First-principles data

DFT-r2SCAN gives KHSO3 (space group P-1) a volume of 13.4 Å³ per atom. LAK gives TiNi2Al (space group Fm-3m) a volume of 13.0 Å³ per atom. When C6H16ClIN2Zn (C2/c) at ambient pressure is measured, the volume is 10.90 Å³/atom (100 K, diffraction). rVV10 gives C6H16ClIN2Zn (space group C2/c) (pressure: 1 GPa) a volume of 9.8 Å³ per atom. SOGGA predicts that Ti6ZnGa (space group Pm-3) has a volume of 15.5 Å³ per atom. As measured, C11H8BrN3O (P-1) at ambient pressure has a volume of 10.93 Å³/atom (173 K, diffraction). rVV10 predicts that C11H8BrN3O (space group P-1) (at 3 GPa) has a volume of 9.2 Å³ per atom. HISS predicts that Y3Sc3Al2N8 (space group R3m) (-1.5% [1-100] uniaxial strain) has a volume of 11.5 Å³ per atom. In the lab, MoIr (Pmma) shows a volume of 14.64 Å³/atom (diffraction). MS0 predicts that AuCd-type MoIr has a volume of 14.5 Å³ per atom. DFT-r2SCAN gives Y2ScInN4 (space group Fmmm) a volume of 13.4 Å³ per atom. Experiment gives unstrained SiC (F-43m) a volume of 10.35 Å³/atom (diffraction). GFN1-xTB (tight binding) predicts that zinc-blende carborundum (under biaxial strain of +2% in the (111) plane) has a volume of 11.6 Å³ per atom. DFT (LDA) gives Ta2MoRe (space group Fm-3m) a volume of 15.8 Å³ per atom. rev-vdW-DF2 gives Mo3ReS6Te2 (space group Cm) (pressure: 6 GPa) a volume of 18.0 Å³ per atom. MACE-MPA-0 (machine-learned potential) predicts that BaSrBi2O6 (space group Cm) has a volume of 16.7 Å³ per atom. DFT-r2SCAN predicts that Cd5Hg2S7 (space group R3m) has a volume of 25.7 Å³ per atom. DFT-PBEsol gives ordered Ca3Sn0.5Si0.5O (space group P4/mmm) (under biaxial strain of -2.4% in the (110) plane) a volume of 20.3 Å³ per atom. DFT-r2SCAN gives CaCoSb2 (space group P4/nmm) (remark: doubtful) a volume of 23.4 Å³ per atom. DFT-PBEsol predicts that AgZn2GaSe4 (space group I-42m) has a volume of 23.3 Å³ per atom.